crystal; symmetry; theory; formation energy [eV/atom]; experiment
Pr7TiNi8Bi8; F-43m; HSE06; -0.74; -
CuCd2AlTe4; I-42m; r2SCAN+rVV10; -0.45; -
Pd2Ga; Pnma; r2SCAN; -0.64; formation enthalpy = -193.2 kJ/mol (powder, direct synthesis calorimetry)
NbAu2; P6/mmm; r2SCAN; -0.17; -
Ni2Sb3Te; Pm; r2SCAN; -0.20; -
ordered CuAlSe0.5S1.5; C2; HSE06; -0.94; -
Cs2Cd3Te4; Ibam; r2SCAN+rVV10; -0.87; -
Nd2Mo3O12; Pbcn; r2SCAN; -2.66; -